| Crystal | Symmetry | Theory | Volume per atom [Å3/atom] | expt. |
|---|---|---|---|---|
| NiCoRu | Pmm2, orthorhombic | MACE-MPA-0 (machine-learned potential) | 12.1 | - |
| Sr2Ni | P-1 | PET-OMat-S (machine-learned potential) | 35.9 | - |
| CdGaSbSe | R3m | r2SCAN | 28.8 | - |
| CuAuCo2N | P4/mmm, tetragonal | SevenNet-0 (machine-learned potential) | 11.5 | - |
| SnTeS4 | P2/m, monoclinic | HSE06+D3 | 24.2 | - |
| Heusler Fe2MnGe | - | PBEsol | 11.1 | - |
| AuAg3Pd4V4 | C2, monoclinic | PET-OMat-S (machine-learned potential) | 15.2 | - |
| CoLaPoO6 | P312, trigonal | r2SCAN | 13.6 | - |
| Ti2SiAsTe2 | P-4m2, tetragonal | r²SCAN+D3(BJ) | 20.7 | - |
| AlAu2Ag6 | Immm, orthorhombic | HSE06 | 17.3 | - |
| RuSr3Sb2O6 | P-3m1, trigonal | r2SCAN | 15.4 | - |
| V2PdAg | C2/m | HSE06 | 14.4 | - |
| AlCu2Ta | P4mm, tetragonal | r2SCAN | 13.8 | - |
| Ga2BaO4 | Fd-3m, cubic | r2SCAN | 13.5 | - |
| LaB8 | P6/mmm | MS2 | 15.2 | - |
| MoB | Pnma, orthorhombic | SevenNet-0 (machine-learned potential) | 10.5 | MoB (I41/amd): volume = 10.23 Å³/atom (diffraction) |